Task: estimate the HSE06 result for tetragonal lithium orthovanadate (space group I-42m).
Answer: volume 10.6 Å³ per atom
Measurements on Li3VO4 (Pmn21) find a volume of 10.65 Å³/atom (diffraction).

Task: estimate the r2SCAN result for orthorhombic ZrV$_{2}$C (space group Cmcm).
Answer: volume 12.9 Å³ per atom

Task: estimate the PET-MAD-S 1.6 (machine-learned potential) result for Ga4AlSb5 (space group Cm).
Answer: volume 29.0 Å³ per atom

Task: estimate the HSE06 result for monoclinic Ca$_{3}$CoC$_{4}$ (space group C2/m).
Answer: volume 15.3 Å³ per atom

Q: What does GFN1-xTB (tight binding) give for rhombohedral Si$_{7}$C$_{5}$Ge$_{2}$ (space group R3m) (at 1 GPa)?
A: The volume is 14.6 Å³ per atom.

Q: What does PBEsol give for Sc2Ga2SnO8 (space group C2/m)?
A: The volume is 11.7 Å³ per atom.

Task: estimate the PET-OMat-S (machine-learned potential) result for rhombohedral MnFe$_{2}$Al$_{4}$ (space group R-3m) (remark: not the ground state).
Answer: volume 13.6 Å³ per atom

Q: What does PET-OMat-S (machine-learned potential) give for trigonal HgSb$_{2}$ (space group P-3m1)?
A: The volume is 31.6 Å³ per atom.

Task: estimate the r2SCAN result for RhIn3 (space group Pnma) (at 4 GPa).
Answer: volume 20.0 Å³ per atom

Task: estimate the PBEsol result for tetragonal Ta$_{4}$CrC$_{4}$ (space group I4/m).
Answer: volume 11.4 Å³ per atom

Task: estimate the PBEsol result for orthorhombic MnFe$_{2}$PtCo$_{2}$ (space group Cmmm).
Answer: volume 12.2 Å³ per atom

Task: estimate the PBEsol result for orthorhombic Mg$_{2}$Cd$_{3}$S$_{3}$Se$_{2}$ (space group Imm2) (-1% uniaxial strain along [001]).
Answer: volume 25.1 Å³ per atom

Task: estimate the PBEsol result for orthorhombic Ca$_{3}$C (space group Cmme).
Answer: volume 27.4 Å³ per atom

Task: estimate the r2SCAN+rVV10 result for hcp Fe (space group P63/mmc).
Answer: volume 9.8 Å³ per atom
As measured, Fe (Im-3m) has a volume of 11.73 Å³/atom (diffraction).

Task: estimate the r2SCAN result for orthorhombic LaTiNO$_{2}$ (space group Pmma).
Answer: volume 12.3 Å³ per atom

Task: estimate the PBEsol result for tetragonal RhCo$_{3}$Ag$_{3}$Cu (space group P-4m2) (-0.75% biaxial strain in the (110) plane).
Answer: volume 13.2 Å³ per atom

Task: estimate the r2SCAN result for trigonal Sr$_{3}$Mg$_{2}$Ag$_{2}$Bi$_{4}$ (space group P-3m1) (-1.2% biaxial strain in the (0001) plane).
Answer: volume 30.7 Å³ per atom

Task: estimate the r2SCAN+D3(BJ) result for C2H8MgN2O4S2 (space group P21/c).
Answer: volume 12.0 Å³ per atom
Measurements on it find a volume of 12.83 Å³/atom (diffraction).

Q: What does HSE06 give for monoclinic MgCdTe$_{2}$ (space group Cm) (Cm order with 54% unlike pairs)?
A: The volume is 34.5 Å³ per atom.

Q: What does r2SCAN give for ZrSi2 (space group Cmcm) (-1% biaxial strain in the (010) plane)?
A: The volume is 16.5 Å³ per atom.
Measurements on unstrained ZrSi2 (Cmcm) find a volume of 16.71 Å³/atom (diffraction).

Q: What does r2SCAN give for Cs2SnI6 (space group Fm-3m)?
A: The volume is 46.1 Å³ per atom.
As measured, it has a volume of 43.67 Å³/atom (293 K, diffraction).

Q: What does PBEsol give for In3S4 (space group Fd-3m) (+0.5% uniaxial strain along [001])?
A: The volume is 23.7 Å³ per atom.
In experiments on unstrained In3S4 (Fd-3m), the volume is 22.02 Å³/atom (diffraction).

Task: estimate the r2SCAN+D3(BJ) result for monoclinic Mg$_{2}$CdCl$_{6}$ (space group C2/m).
Answer: volume 22.9 Å³ per atom

Q: What does PET-OMAD-S (machine-learned potential) give for MgC2 (space group P42/mnm) (+1.6% biaxial strain in the (001) plane)?
A: The volume is 12.9 Å³ per atom.

Task: estimate the PET-OMat-S (machine-learned potential) result for Pb3Cd3SSe5 (space group P3m1).
Answer: volume 34.0 Å³ per atom

Task: estimate the r2SCAN result for monoclinic IrPt$_{5}$ (space group C2/m).
Answer: volume 15.1 Å³ per atom

Task: estimate the r2SCAN+D3(BJ)+SOC result for rhombohedral CIN (space group R3m).
Answer: volume 25.7 Å³ per atom

Task: estimate the rVV10 result for 1T-NbTe2 (space group P-3m1) (-0.8% uniaxial strain along [11-20]).
Answer: volume 28.0 Å³ per atom
Experiment gives unstrained NbTe2 (C2/m) a volume of 26.20 Å³/atom (diffraction).

Task: estimate the rev-vdW-DF2 result for MoTa2Se3Te3 (space group P3m1).
Answer: volume 23.9 Å³ per atom

Task: estimate the PBEsol result for orthorhombic Ir$_{3}$Cu$_{2}$Zn$_{3}$ (space group Immm).
Answer: volume 13.0 Å³ per atom

Q: What does r2SCAN give for monoclinic In$_{3}$Bi$_{6}$SbAs$_{2}$ (space group C2/m)?
A: The volume is 29.7 Å³ per atom.

Task: estimate the MACE-MPA-0 (machine-learned potential) result for triclinic MgBeSnPbAs$_{4}$ (space group P1).
Answer: volume 26.0 Å³ per atom